First-principles data

Within r2SCAN, ordered Cd$_{0.25}$Zn$_{0.75}$Se in I-42m is found to have a calculated smallest direct gap of 1.579 eV. As measured, Cd0.25Zn0.75Se (alloy, F-43m) has a band gap of 2.46 eV (film, 15 K, photoluminescence). Pb4 S3 Se2 Sn1 in I4/mmm (uniaxial strain ε = +2% along [110]) was studied in LAK, where its calculated smallest direct gap equals 0.682 eV.